Simulation summary

bcc mercury by DFT (PBE) -> electronic density of states near the Fermi level (within about 0.2 eV) 0.191 states/eV per atom, ⟨v_F⟩ 9.144 10⁵ m/s
iron cobalt nickel boride Fe2CoNiB2 [Fmm2, no. 42], (110) slab, 5.3 Å film by DFT (PBEsol) -> surface formation energy 2.87 J/m²
rock-salt ScN [Fm-3m], (001) surface, 11.2 Å film by DFT (PBE) -> ionization energy 3.55 eV
NiAuSn8 [C222], (010) surface, 11.6 Å film by DFT (r2SCAN) -> surface formation energy 0.38 J/m²
titanium tantalum tungsten nitride TiTaWN3 [P3m1, no. 156], neutral point defect V(N) (next to 3 Ta and 3 W), 24-atom cell by DFT (r2SCAN) -> mean outward relaxation of the nearest neighbours around the defect -0.007 Å, maximum host-atom displacement Δr_max 0.039 Å
CsTlSnCl6 [F-43m] by DFT (LDA) -> average electron effective mass 0.50 m_0
gamma''-iron mononitride, (110) slab, 16.2 Å film by DFT (r2SCAN) (remark: doubtful) -> WF 4.93 eV
PbSb4Te7 [P-3m1, no. 164], neutral point defect Sb(Te) (site 1 of 4), 36-atom cell, from the pure elements by DFT (r2SCAN) (remark: doubtful: it includes the strain energy of another functional's geometry) -> formation energy 0.68 eV
intermetallic NiCu, (001)-oriented film, about 8 Å thick ({311} on the underlying cubic axes) by DFT (PBE) -> electronic density of states near the Fermi level (within about 0.2 eV) 1.233 states/eV per atom
ReMoS2Se2 [P1, no. 1] by PBE+D3(BJ) -> lattice constant a 3.172 Å, lattice parameter b 5.544 Å, cell length c 12.83 Å
γ-Si3N4 [Fd-3m] by PET-MAD-S 1.6 (machine-learned potential) -> formation energy per atom -1.14 eV per atom; vs experiment: formation enthalpy -776 kJ/mol (powder, oxide melt drop solution calorimetry)
Pb5Sb [R32] by DFT (PBEsol) -> volume 29.3 Å^3/atom
2H-aluminum phosphide by PET-OMat-S (machine-learned potential) -> formation energy per atom -0.63 eV per atom; vs experiment: AlP (F-43m): formation enthalpy -166.5 kJ/mol (single crystal, 298 K)
BaSrTi2O6 (BST50) [R3m, no. 160], neutral point defect V(Ti) (site 1 of 2), 30-atom cell by HSEsol -> theoretical largest eigenvalue gap in the neighborhood of the Fermi level 0.769 eV, theoretical gap between the highest occupied and lowest unoccupied levels 0.000 eV, total spin moment per cell 4 Bohr magnetons, largest on-site spin moment 0.609 Bohr magnetons; vs experiment: Ba0.5Sr0.5TiO3 (alloy, Pm-3m): optical gap 3.05 eV (film, spin-coated at 5500 rpm on Si(100), annealed 850 C, reflectance Tauc plot)
ZrTiO4 (zirconium titanate) [C2, no. 5] by SevenNet-l3i5+D3(BJ) (machine-learned potential) -> volume 13.2 Å^3/atom
HfSn2Ge3Si2O16 [Pmm2, no. 25] by MACE-MPA-0 (machine-learned potential) -> compression modulus 210 GPa